Q: What does PBEsol give for monoclinic SbP (antimony monophosphide) (#12)?
A: The volume per atom is 26.2 A^3/atom.

Task: estimate the r2SCAN result for triclinic Pd2CoNiSb8 (#2).
Answer: maximum distance from Sb to its first-shell neighbors 2.850 Å

Q: What does r2SCAN+SOC give for TiAuAl (P63/mmc) (+0.75% biaxial strain in the (10-10) plane)?
A: The electronic density of states near the Fermi level (within about 0.2 eV) is 0.865 states/eV per atom, the total energy per atom referenced to zero strain is 1.357 meV per atom and the avg. in-plane stress (+ = tension) is 1.814 GPa.

Task: estimate the r2SCAN result for trigonal Bi2GeN2O2 (#164).
Answer: density 7.523 g/cm3, avg. NN distance r_NN 2.044 Å, unit-cell parameter a 3.909 Å, length of lattice vector c 9.186 Å and Ge-site bond length averaged over the 2 nearest neighbours 1.692 Å

Q: What does PBEsol give for monoclinic BaPdGa (#14)?
A: The lowest Γ-point phonon frequency excluding acoustic modes (imaginary reported as negative) is 40.80 cm^-1.

Task: estimate the r2SCAN result for Sn3Si2GeN8 (Cm) (at 2.5 GPa).
Answer: computed smallest direct gap 1.678 eV

Task: estimate the M06-HF result for rhombohedral RbK4CuBi2 (#166).
Answer: computed smallest direct gap 4.871 eV

Q: What does r2SCAN+rVV10 give for monoclinic Ta4ReSe10 (#8)?
A: The volume per atom is 21.7 A^3/atom.

Q: What does HSE06 give for rhombohedral La2GaTe (#166)?
A: The electronic density of states near the Fermi level (within about 0.2 eV) is 0.426 states/eV per atom and the ⟨v_F⟩ is 5.265 10⁵ m/s.

Task: estimate the r2SCAN result for Zr2TiNi2Si3 (Cmc21).
Answer: volume per atom 14.9 A^3/atom

Q: What does MACE-MPA-0 (machine-learned potential) give for rhombohedral Fe4CoSi2 (#166)?
A: The elastic tensor component C44 is 71.77 GPa, the Poisson's ratio ν_H in the Hill approximation is 0.284, the longitudinal acoustic velocity (polycrystalline average) is 6.133 km s⁻¹, the shear sound speed (polycrystalline) is 3.367 km s⁻¹ and the Debye temperature (elastic) is 504.4 K.

Q: What does SCAN give for trigonal AlScPt2Ga2 (#164) (remark: doubtful: it includes the strain energy of another functional's geometry)?
A: The E_f is -1.01 eV atom⁻¹.

Q: What does HSE06 give for Ta2Rh2In (I4/mmm)?
A: The volume per atom is 16.8 A^3/atom.

Q: What does vdW-DF-C09 give for monoclinic Cs2Ge2Se5 (#14)?
A: The E_f is -0.78 eV atom⁻¹.

Task: estimate the PET-OMat-S (machine-learned potential) result for hexagonal TaNiGa (#189).
Answer: volume per atom 14.4 A^3/atom

Q: What does HSE06@PBE give for cubic ordered Ga0.25Al0.75N (#215)?
A: The computed VBM–CBM gap is 4.68 eV.
In experiments on Ga0.25Al0.75N (alloy, wurtzite, P63mc), the band gap is 5.25 eV (film, 300 K, deep-UV photoluminescence).

Task: estimate the SevenNet-0 (machine-learned potential) result for orthorhombic Sr4AuHg3 (#25).
Answer: Hill-averaged shear modulus G_H 9.88 GPa, E_VRH 26.60 GPa, Poisson's ratio ν_H in the Hill approximation 0.346, longitudinal acoustic velocity (polycrystalline average) 2.434 km s⁻¹, shear sound speed (polycrystalline) 1.182 km s⁻¹ and Debye temperature (elastic) 122.4 K

Q: What does r2SCAN give for Ta7Nb (C2/m)?
A: The electronic density of states near the Fermi level (within about 0.2 eV) is 1.308 states/eV per atom.

Q: What does BEEF-vdW give for IrIn2BiO8 (Cmmm)?
A: The electronic density of states near the Fermi level (within about 0.4 eV) is 0.206 states/eV per atom, the spin polarization ratio near the Fermi energy is 20.85 % and the highest spin magnetic moment among all atomic sites is 1.001 μB.

Q: What does PET-OMat-S (machine-learned potential) give for zinc-blende Si0.5Ge0.5 (uniaxial strain ∥ [001]: +2%)?
A: The total energy per atom referenced to zero strain is 2.936 meV per atom and the uniaxial stress (+ tensile, − compressive) is 2.163 GPa.

Task: estimate the PBEsol result for a 2D form of TiSn2Se6 (+1% equibiaxial in-plane strain).
Answer: electronic density of states near the Fermi level (within about 0.2 eV) 0.241 states/eV per atom, total energy per atom referenced to zero strain 1.790 meV per atom and avg. in-plane σ_2D (tension > 0) 0.723 N/m

Task: estimate the r2SCAN result for Sc4RuCo3 (P4/mmm) (remark: doubtful: the k-mesh, or the interpolation on it, may be too coarse).
Answer: electronic density of states near the Fermi level (within about 0.2 eV) 0.311 states/eV per atom

Q: What does r2SCAN give for 1T-titanium disulphide (#164) (remark: doubtful: the gap is so narrow that the bands may be crossed or inverted)?
A: The computed smallest direct gap is 0.637 eV.

Task: estimate the PBEsol result for orthorhombic SrSc2O4 (strontium scandate) (#40).
Answer: hole conductivity effective mass (directional harmonic mean) 4.846 mₑ